DFT results

| compound | symmetry | system | method | remark | m<sub>e</sub>* [m₀] | experiment |
|---|---|---|---|---|---|---|
| Cs<sub>2</sub>F<sub>6</sub>LiRh | P-3m1 | +2% uniaxial strain along [11-20] | WC | doubtful | 7.36 | - |
| CdPbSeTe | P-4m2 | - | r²SCAN | - | 0.29 | - |
| ZnAl2O4 spinel | Fd-3m | +1.5% shear strain between [001] and [110] | DFT-LDA | - | 0.35 | - |
| AgZnGaS3 | Cm | +2% biaxial strain in the (001) plane, other dimensions held | r²SCAN | - | 0.18 | - |
| Sb2SeS2 | - | sheet, +1.5% biaxial strain in its plane | GGA-PBEsol | - | 0.20 | - |
| C6H6IAs | P21/m | - | r²SCAN+D3(BJ) | - | 1.28 | - |
| Al6PAs5 | R3 | - | r²SCAN | doubtful | 0.31 | - |
| BrCl<sub>3</sub>GaNa | Cm | - | r²SCAN | - | 0.66 | - |
| As<sub>4</sub>SSc<sub>4</sub>Zn | R3m | -1% uniaxial strain along [11-20] | r²SCAN | doubtful | 3.39 | - |
| LaO<sub>8</sub>Ta<sub>2</sub>Y | C2 | +2% biaxial strain in the (001) plane | GGA-PBEsol | doubtful | 1.31 | - |
| C<sub>2</sub>H<sub>4</sub>O<sub>2</sub>SSe | Pc | -2% uniaxial strain along [010] | rVV10 | - | 1.02 | - |
| AlCdPTe | R3m | - | MS2 | - | 0.15 | - |
| AuLiO<sub>4</sub>Sr<sub>2</sub> | P4/mmm | - | mBJ | - | 1.31 | - |
| CaRuO4 | I41/amd | -1% biaxial strain in the (001) plane | GGA-PBEsol | doubtful | 2.94 | - |
| Cl<sub>6</sub>MgZn<sub>2</sub> | C2/m | -2.25% biaxial strain in the (001) plane, other dimensions held | HSE | - | 0.41 | - |
| SnGeSSe | Pm | +1.5% shear strain between [100] and [001] | rev-vdW-DF2 | - | 0.25 | - |
| BrCdCl<sub>2</sub>Rb | P4/mmm | - | HSE | - | 0.24 | - |
| BaGe<sub>3</sub>Te<sub>4</sub> | Pm | +0.75% biaxial strain in the (100) plane | GGA-PBEsol | - | 0.34 | - |
| Cl<sub>5</sub>Cs<sub>2</sub>In | P4/mmm | -1% uniaxial strain along [100] | HSE | - | 0.61 | - |
| GaInP<sub>2</sub> | P3m1 | +1.5% biaxial strain in the (0001) plane, other dimensions held | r²SCAN | - | 0.11 | GaInP2 (alloy, F-43m): electron mass 0.092 m_e (film, optically detected cyclotron resonance) |
| AlKO<sub>8</sub>Se<sub>2</sub> | P-3m1 | at 8 GPa | GLLB-SC | - | 0.57 | - |
| LuS<sub>6</sub>ScY<sub>2</sub> | C2/m | - | GGA-PBEsol | - | 0.58 | - |
| Hf<sub>3</sub>PtS<sub>7</sub>Se | P3m1 | - | r²SCAN+D3(BJ) | - | 0.60 | - |
| Al<sub>3</sub>InP<sub>4</sub> | Amm2 | on the lattice of GaAl3P4 | GLLB-SC | - | 0.34 | - |